Simulation summary

[DFT-PBEsol] ordered Cd1.5Mg0.5SnO4 (No. 6), -2% equibiaxial strain in (100): atomic volume = 12.0 Å³ per atom
[DFT-PBEsol] ordered Zr0.5Ti0.5O2 (No. 65): theoretical bandgap energy = 2.14 eV; vs expt.: Zr0.5Ti0.5O2 (alloy, Pbcn): band gap 3.65 eV (diffuse reflectance at room temperature)
[DFT-r2SCAN] ordered Si0.5Ge0.25Sn0.25 (No. 115), +1% equibiaxial strain in (110): strain component in the direction normal to (110) = -0.766 %
[DFT-PBEsol] Sn2LaTaO6 (tin lanthanum tantalum oxide) (No. 25): atomic volume = 16.6 Å³ per atom